Simulation summary

SnSiO4 (I-4), at p = 2.5 GPa by rigid-ion Morse (force field) → V/N 19.1 A^3/atom
Ti2AgH2 (I4/mmm) by r2SCAN meta-GGA → V/N 11.0 A^3/atom
PtAu (P4/mmm), 3 + 3 superlattice by DFT-LDA → V/N 15.6 A^3/atom
MgYSn2 (P4/mmm) by rMS-RPBEl → V/N 24.8 A^3/atom
XeF2 (I4/mmm), at p = 4 GPa by vdW-DF3-opt1 → V/N 17.4 A^3/atom
In2CCl2 (P-3m1) by PET-MAD-S 1.6 (machine-learned potential) → V/N 20.1 A^3/atom
In7N3Sb4 (R3), at p = 6 GPa by DFT-LDA → V/N 22.2 A^3/atom
ScZrTe (P4/nmm) by mBEEF → V/N 22.5 A^3/atom
delta-AuSn (P63/mmc), -2.4% biaxial strain in the (0001) plane by HSE06 hybrid DFT → V/N 22.3 A^3/atom [lab value: unstrained AuSn (P63/mmc): volume = 22.35 Å³/atom (diffraction)]
Sr2RuGaN (P4/mmm) by DFT-LDA → V/N 20.7 A^3/atom
Ga7N2P4As (R3m) by HSE06 hybrid DFT → V/N 18.1 A^3/atom
CsSrP (R-3m) by PET-OMat-S (machine-learned potential) → V/N 40.7 A^3/atom
ScBiOS2 (Ima2) by SevenNet-0 (machine-learned potential) → V/N 19.2 A^3/atom
Co4Ga3Ge (P4/mmm) by SevenNet-l3i5 (machine-learned potential) → V/N 12.1 A^3/atom
Nb2NiSi2 (P4/mbm) by r2SCAN meta-GGA → V/N 14.3 A^3/atom
In2Al2As3Sb (R3m) by r2SCAN meta-GGA → V/N 27.1 A^3/atom